Calculated properties

Task: estimate the r²SCAN result for V<sub>2</sub>Rh<sub>5</sub>Ga<sub>2</sub>Al (R-3m).
Answer: average volume per atom 14 A^3/atom

Q: What does r²SCAN give for CaTaWC (Amm2) (nonmagnetic calculation)?
A: The average volume per atom is 19 A^3/atom.

Q: What does r²SCAN give for α-Ta?
A: The average volume per atom is 18 A^3/atom.
In the lab, it shows a volume of 18.06 Å³/atom (diffraction).

Q: What does r²SCAN give for YTa<sub>3</sub>N<sub>6</sub> (P6<sub>3</sub>/m)?
A: The average volume per atom is 13 A^3/atom.

Task: estimate the r2SCAN+rVV10 result for HfTa2O7 (Cm).
Answer: average volume per atom 14 A^3/atom

Task: estimate the r2SCAN+rVV10 result for Mn2HTeBr (C2).
Answer: average volume per atom 23 A^3/atom

Q: What does r²SCAN give for Gd<sub>2</sub>IrO<sub>5</sub> (Immm)?
A: The average volume per atom is 12 A^3/atom.

Task: estimate the PBEsol result for Mg<sub>13</sub>Rh(CN<sub>2</sub>)<sub>14</sub> (P-3m1).
Answer: average volume per atom 11 A^3/atom

Task: estimate the rev-vdW-DF2 result for PdGeS<sub>3</sub> (C2/m).
Answer: average volume per atom 22 A^3/atom

Task: estimate the r2SCAN+rVV10 result for Ti<sub>4</sub>Te<sub>5</sub> (I4/mmm).
Answer: average volume per atom 23 A^3/atom

Task: estimate the r²SCAN result for Nb<sub>4</sub>B (P4<sub>2</sub>/mnm).
Answer: average volume per atom 16 A^3/atom

Task: estimate the r²SCAN result for Sr<sub>2</sub>ZrSe<sub>4</sub> (P6<sub>3</sub>/mmc).
Answer: average volume per atom 31 A^3/atom